Compound  Symmetry  Case  measured  Functional  Result
Pb2TiMoO6  I4/m  -  -  LDA  near-Fermi-level density of states (DOS, window half-width ≈ 0.2 eV) 0.374 states/eV per atom
MgZnHfSnO6  R3  +2.4% uniaxial strain along [0001], other dimensions held  -  r2SCAN  nearest-neighbor distance averaged over all atoms 2.016 Å; d$_{min}$(Mg–first shell) 2.041 Å; maximum first-shell bond length around magnesium 2.194 Å
orthorhombic FeAg$_3$  #25  -  -  PBEsol  average volume per atom 16 Å^3/atom
SnGeO4  Pmn21  +1% uniaxial strain along [100]  -  PBE  unit-cell parameter a 3.113 Å; unit cell dimension b 9.299 Å; unit-cell edge length c 4.614 Å; density 6.348 g cm⁻³; nearest-neighbor distance averaged over all atoms 1.963 Å; d$_{min}$(Sn–first shell) 2.044 Å
layered lithium cobalt oxide  -  ε$_{biax}$ = -0.5% in the (11$\bar{2}$0) plane  unstrained LiCoO2 (R-3m): volume = 8.06 Å³/atom (diffraction)  PET-MAD-S 1.6 (machine-learned potential)  average volume per atom 8 Å^3/atom
trigonal Ru$_2$Ir$_5$Co$_5$  #156  -  -  PBEsol  spin polarization near the Fermi level -1.60 %; maximum local spin moment 1.604 Bohr magnetons
trigonal In$_3$PAs$_2$  #156  -  -  LDA  lowest optical-branch frequency at the BZ center (negative for an imaginary mode) 40.08 1/cm
monoclinic Eu$_3$Al$_2$P$_4$  #15  -  -  PBE+U  unit-cell parameter a 13.09 Å; unit cell dimension b 10.14 Å; unit-cell edge length c 6.642 Å; lattice angle β of the conventional cell 90.70 deg